Computed values

[GFN1-xTB (tight binding)] GaB4As5 [R3m, #160]: V/N = 14.9 Å³ per atom
[SevenNet-l3i5+D3(BJ) (machine-learned potential)] ordered Ca0.5Ba0.5TiO3 [P4/mmm, #123]: V/N = 12.2 Å³ per atom
[MACE-MPA-0 (machine-learned potential)] HfWO5 [I4mm], at 20 GPa: V/N = 14.5 Å³ per atom
[PET-OMAD-S+D3(BJ) (machine-learned potential)] epsilon-InSe [P-6m2]: V/N = 27.3 Å³ per atom
[GGA-PBE] Hf3TaSi8 [C222, #21]: V/N = 15.8 Å³ per atom
[PET-OMat-S (machine-learned potential)] NiZn3 [Pm-3m, #221]: V/N = 13.1 Å³ per atom
[r²SCAN] Na2Cu4S3 [C2/m], -2.4% biaxial strain in the (010) plane: V/N = 15.8 Å³ per atom [experiment: unstrained Na2Cu4S3 (C2/m): volume 16.50 Å³/atom (diffraction)]
[PET-OMat-S (machine-learned potential)] β′-NbRu: V/N = 16.1 Å³ per atom [experiment: volume 15.88 Å³/atom (diffraction)]
[DFT-LDA] Ba2HfPbO6 [P4/mmm]: V/N = 14.8 Å³ per atom
[GGA-PBEsol] LiInO2 [R-3m, #166], -0.75% uniaxial strain parallel to [0001]: V/N = 10.8 Å³ per atom
[r²SCAN] Ga2PAs [Pmn21]: V/N = 21.4 Å³ per atom
[SCAN] B2 FeRh [Pm-3m, #221]: V/N = 13.1 Å³ per atom [experiment: volume 13.41 Å³/atom (diffraction)]
[PET-MAD-S 1.6 (machine-learned potential)] PbGe5 [C2/m, #12]: V/N = 25.9 Å³ per atom
[GGA-PBEsol] LaPb2TaO6 [C2/m, #12]: V/N = 15.3 Å³ per atom
[SCAN] Sn [Fm-3m, #225]: V/N = 27.2 Å³ per atom [experiment: Sn (I41/amd): volume 27.06 Å³/atom (298 K, diffraction)]
[GFN1-xTB (tight binding)] In4N3As [Pmm2, #25]: V/N = 19.1 Å³ per atom
[r²SCAN] IrPt3Si4 [Pm], +1.2% biaxial strain in the (010) plane: V/N = 15.0 Å³ per atom
[rigid-ion Morse (force field)] CoFe2O4 [Fd-3m, #227], +1.5% (001) biaxial strain: V/N = 10.4 Å³ per atom
[PBE+D3(BJ)] TaW2SnSe3S5 [P3m1], +1.6% biaxial strain in the (0001) plane (remark: doubtful: the k-mesh, or the interpolation on it, may be too coarse): V/N = 20.2 Å³ per atom
[r²SCAN] SeMoO6 [P4/mmm], at 2.5 GPa: V/N = 12.5 Å³ per atom
[MACE-MPA-0 (machine-learned potential)] RbTaO3 [R3m, #160]: V/N = 13.7 Å³ per atom [experiment: RbTaO3 (C2/m): volume 16.53 Å³/atom (diffraction)]
[SevenNet-l3i5+D3(BJ) (machine-learned potential)] ZnTlScO4 [R3m]: V/N = 13.4 Å³ per atom
[r²SCAN] HfGeO4 [I41/a, #88], +0.75% uniaxial strain parallel to [110]: V/N = 10.4 Å³ per atom [experiment: unstrained HfGeO4 (I41/a): volume 10.34 Å³/atom (diffraction)]
[GGA-PBE] Ta2NbCN2 [Pm, #6]: V/N = 11.8 Å³ per atom
[GGA-PBE] Ta3TiSi4 [Pm-3m, #221]: V/N = 17.0 Å³ per atom
[PBE+U] CsV3SbO9 [Pmn21, #31]: V/N = 13.6 Å³ per atom
[DFT-LDA] antiperovskite Ca3SnO [Pm-3m], +2.25% uniaxial strain along [001]: V/N = 21.5 Å³ per atom [experiment: unstrained Ca3SnO (Pm-3m): volume 22.59 Å³/atom (diffraction)]
[DFT-LDA] ordered HfS0.25Se1.75 [P3m1, #156], -1% (0001) biaxial strain: V/N = 22.5 Å³ per atom
[GGA-PBEsol] Cs2TiCl3Br3 [R3m, #160]: V/N = 31.6 Å³ per atom
[GGA-PBE] Cd3BeS2Se2 [P3m1, #156]: V/N = 24.6 Å³ per atom
[MACE-MPA-0 (machine-learned potential)] ZrCo6Ge6 [P6/mmm, #191]: V/N = 13.4 Å³ per atom [experiment: volume 13.32 Å³/atom (diffraction)]
[PET-MAD-S 1.6 (machine-learned potential)] ordered Si0.5Ge0.5 [P63/mmc, #194]: V/N = 17.7 Å³ per atom